DFT results

Compound  Symmetry  Case  expt.  Functional  Remark  Result
Tl2Ga2Se3Te  P3m1  -  -  LDA (VWN)  -  computed band gap 0.00 eV
PdNi6Cu2Sn3  P-3m1  -  -  DFT (PBEsol)  -  lowest optical phonon at the zone centre (negative if imaginary) 50.55 cm⁻¹
Sc2AlN3  C2/m  -  -  DFT (PBE)  doubtful  electron effective mass 0.32 electron masses
PbSnBr4  P4/nmm  -  -  r²SCAN+rVV10  -  electron effective mass 0.33 electron masses
CdZn3Se4  P-43m  biaxial ε_∥ = +1.6%, (001) plane  -  Stillinger-Weber (force field)  -  energy relative to the unstrained cell 3.736 meV/atom; mean in-plane stress, positive in tension 1.548 GPa
NaNbS3  R3c  -  -  SevenNet-0+D3(BJ) (machine-learned potential)  -  volume 21.6 Å³ per atom
AsCl3  R-3  at 1 GPa  -  optB88-vdW  -  computed band gap 3.15 eV
Cd3SSeTe  Imm2  biaxial ε_∥ = +2%, (001) plane  -  PET-OMAD-S (machine-learned potential)  -  volume 29.1 Å³ per atom
SnSiO4  C2/m  biaxial ε_∥ = -2%, (100) plane  -  DFT (PBEsol)  doubtful  hole mass (harmonic mean over directions) 3.201 m_e
Ga3AlN4  Cm  +2% biaxial strain in (001), no Poisson relaxation  Ga3AlN4 (alloy, P63mc): band gap = 3.95 eV (film, 106 nm, 300 K, spectroscopic ellipsometry)  HSE06@PBE  -  computed smallest direct gap 3.088 eV
CdHgTe2  R3m  -  -  DFT (PBE)  without LO-TO splitting  highest zone-center phonon 133 cm⁻¹
GeSi2C2Sn  Imm2  +1% uniaxial strain along [010]  -  DFT (PBEsol)  -  lattice constant a 3.106 Å; lattice constant b 11.52 Å; lattice constant c 4.967 Å; density 5.075 g/cm³; mean distance to the nearest neighbour 2.048 Å; shortest distance from Ge to its first shell of neighbours 2.470 Å
CaMgF4  Cmmm  uniaxial strain ε = +3.6% along [100]  -  DFT (PBEsol)  -  energy relative to the unstrained cell 6.728 meV/atom; uniaxial stress, positive in tension 4.585 GPa
HfNi6Ge3Si3  P-6m2  biaxial ε_∥ = -0.75%, (0001) plane  -  DFT (PBE)  -  density of states within about 0.4 eV of the Fermi level 0.564 states/eV per atom
Gd2O2Te  I4/mmm  -  -  DFT (r2SCAN)  -  largest spin moment on one atom 6.754 μB
Sr2ZrSnO6  C2/m  biaxial ε_∥ = +0.75%, (001) plane  -  DFT (PBE)  -  computed band gap 3.63 eV
SnGeSe4  -  two-dimensional crystal, under an in-plane biaxial strain of +1.2%  -  DFT (PBEsol)  doubtful: the gap is so narrow that the bands may be inverted  hole mass (harmonic mean over directions) 0.359 m_e
Ge4SSe2Te  Pm  +2% biaxial strain in the (001) plane  -  rev-vdW-DF2  -  lattice constant a 4.565 Å; lattice constant b 3.993 Å; lattice constant c 10.98 Å; density 5.044 g/cm³; mean distance to the nearest neighbour 2.561 Å; shortest distance from S to its first shell of neighbours 2.417 Å
As2O2BrI  P4mm  -  -  PBE+D3(BJ)  without LO-TO splitting  highest zone-center phonon 467 cm⁻¹
AgCuIn  P3m1  -  -  MACE-MPA-0 (machine-learned potential)  without LO-TO splitting  highest zone-center phonon 173 cm⁻¹
GeSi2N4  Cc  -  -  HSE06@PBE  -  computed smallest direct gap 4.945 eV
TaW2MoSe8  Pmm2  biaxial ε_∥ = +2%, (010) plane  -  PBE+D3(BJ)  -  volume 20.8 Å³ per atom
RhCo3  Cmmm  +3% [001]/[010] shear strain  -  DFT (PBE)  -  mean distance to the nearest neighbour 2.473 Å; shortest distance from Rh to its first shell of neighbours 2.546 Å; longest distance from Rh to its first shell of neighbours 2.613 Å
IrCo2Ni  P2_1/m  -  -  vdW-DF  doubtful: it includes the strain energy of another functional's geometry  formation energy 0.08 eV per atom